formula & space group & case & functional & remark & result & experiment \\
\hline
Sn2Ta2O7 & Cc & - & an independent-particle absorption spectrum (r²SCAN, shifted to HSE06's gap) & - & Δn at 589 nm 0.051; real part of the complex refractive index at 589 nm 2.55; computed absorption onset relative to the band gap 0.14 eV & - \\
Y₂PdTe₆ & #12 & - & r²SCAN+rVV10 & - & transport spin polarization (negative if minority spins dominate) 0.0 %; rms Fermi velocity 3.61 10⁵ m/s; smallest principal plasma frequency 1.11 eV; product of bulk resistivity and electron mean free path 84.0 10⁻¹⁶ Ω m²; resistivity–mean free path product along the most favorable axis 64.5 10⁻¹⁶ Ω m²; worst-axis ρλ product 111.7 10⁻¹⁶ Ω m² & - \\
HfGaAlSi & #119 & - & DFT-r2SCAN & - & volume 16.2 Å³ per atom & - \\
RaSr₄ & #87 & - & DFT-r2SCAN & - & ω_log (r2SCAN) 4.9 meV; electron–phonon coupling constant times mean square phonon energy in r2SCAN 9 meV² & - \\
K₃Au₂Hg & #63 & - & r²SCAN+rVV10 & - & E_form -0.28 eV/atom & - \\
TiOCl & #59 & - & DFT-r2SCAN & - & smallest principal plasma frequency ħω_p 0.21 eV; planar-surface α_s 59 %; negative of the ratio of the real to the imaginary part of the permittivity at 633 nm 0.00; power reflection coefficient at 633 nm 54 %; daylight transmittance at a film thickness of 10 nm 79 %; polarization-dependent reflectance difference (633 nm) 61 points & - \\
scheelite-type AgReO₄ & - & - & r²SCAN+rVV10 & without LO-TO splitting & highest phonon wavenumber at q = 0 (without LO–TO splitting) 955 cm-1 & highest zone-centre phonon 943 cm⁻¹ (powder, Raman) \\
Sm₂SbN & #129 & - & PBEsol, Reuss's bound at 300 K & - & PBEsol Reuss bulk modulus K_R at 300 K 73 GPa & - \\
Ra₂SrCa & #216 & - & DFT-PBEsol & - & logarithmic average phonon frequency ω_log 4.0 meV; twice the first moment of the Eliashberg function α²F(ω) 13 meV² & - \\
Ga₂SbSeBr & #36 & - & HSE06+D3 & - & net magnetization 0.00 μB/atom & - \\
KMgI₃ & #176 & - & r²SCAN+rVV10 & - & computed electronic band gap 3.85 eV & - \\
Li2CaSiO4 & I-42m & - & DFT-r2SCAN & - & theoretical density 2.97 g/cm^3; formation energy with respect to competing phases -19 meV atom⁻¹; cohesive energy 5.57 eV/atom & - \\
diaoyudaoite (NaAl₁₁O₁₇) & - & - & DFT-HSE06 & - & computed minimum direct energy gap 6.47 eV; theoretical density 3.22 g/cm^3; formation energy with respect to competing phases 5 meV atom⁻¹ & band gap 6.0 eV (β-alumina), density 3.21 g/cm³ (diaoyudaoite, single crystal, X-ray density from cell) \\
Zn6Ge3Se5S7 & P2221 & - & r²SCAN with independent particles and HSE06's gap, at long wavelengths & - & zero-frequency birefringence at the independent-particle level 0.002; n(0) (IPA) 2.50 & - \\
NaAcPo₂ & #141 & - & DFT-HSE06 & - & net magnetization 0.00 μB/atom & - \\
Sr₂MnZnSb₂F₂ & #115 & - & DFT-r2SCAN & - & splitting between the top two valence bands at the VBM 0.22 eV; smallest vertical gap to the next band up among states near the conduction band edge 0.01 eV; minimum VB1–VB2 splitting over states near the VBM 0.13 eV & - \\
Cu₂CdGeS₄ & #7 & - & r²SCAN+rVV10 & - & volume 19.6 Å³ per atom & Cu2CdGeS4 (Pmn21): volume 19.85 Å³/atom (diffraction) \\
Li2MgIn & Fm-3m & - & PBEsol, at 300 K with vibrations & - & atomic volume at 300 K with phonon contributions (PBEsol) 18.93 Å³ per atom & - \\
BaCaCdSb2 & Cmc21 & - & r²SCAN+rVV10 & - & volume 32.8 Å³ per atom & - \\
LiYS₂ & #166 & - & DFT-r2SCAN & - & net magnetization 0.00 μB/atom & - \\
ScIr₂P₂ & #164 & - & PBEsol, quasi-harmonic to first order & - & average linear thermal expansion coefficient at 300 K (PBEsol) 8.0 ppm/°C; average linear thermal expansion coefficient from 300 to 1000 K calculated with PBEsol 8.7 ppm/°C; Grüneisen γ (PBEsol, 300 K) 1.68; thermal pressure coefficient αK_T at 300 K (PBEsol) 3.99 MPa/K & - \\
spinel ZnGa₂O₄ & #227 & - & DD-r²SCANH with spin-orbit coupling & - & bandgap difference (lowest direct − fundamental, DD-r2SCANH) 0.19 eV & - \\
KNaAuP & #11 & temperature: 300 & Boltzmann equation in PET-MAD (on a structure that the potential relaxed and DFT didn't) & - & cutoff MFP giving half of the total lattice thermal conductivity at 300 K by the BTE with a machine-learned force field 3.9 nm & - \\
Sr₂Lu₅As₅ & #139 & - & r²SCAN+rVV10 & - & largest local moment 0.03 μ_B; saturation magnetisation μ_0M_s 0.02 T; modulus of the electron spin polarization P(E_F) 42 % & - \\
Na2GeBr4 & Fmm2 & - & r²SCAN+rVV10 & without LO-TO splitting & highest phonon wavenumber at q = 0 (without LO–TO splitting) 182 cm-1 & - \\
Hg₂Ti₂O(PO₄)₂ & #87 & - & r²SCAN+rVV10 & - & computed Kane parameter E_p for the transition across the lowest direct bandgap 0.01 eV & - \\
BaCdInH & #129 & - & rev-vdW-DF2 & - & net magnetization 0.00 μB/atom & - \\
Na₃BN₂ & #12 & - & r²SCAN+rVV10 & without LO-TO splitting & highest phonon wavenumber at q = 0 (without LO–TO splitting) 1667 cm-1 & - \\
Ce₂BiN₂ & #139 & - & DFT-r2SCAN & - & computed electronic band gap 0.00 eV & - \\
CaNiGeH & #129 & - & DFT-r2SCAN & - & room-temperature resistivity 26.4 μΩ-cm & - \\
Pd₂Ga₃ & #164 & - & PBEsol, Reuss's bound at 300 K & - & PBEsol Reuss bulk modulus K_R at 300 K 114.2 GPa & - \\
Th₃OsRhSb₃ & #156 & - & DFT-HSE06 & - & computed minimum direct energy gap 0.26 eV & - \\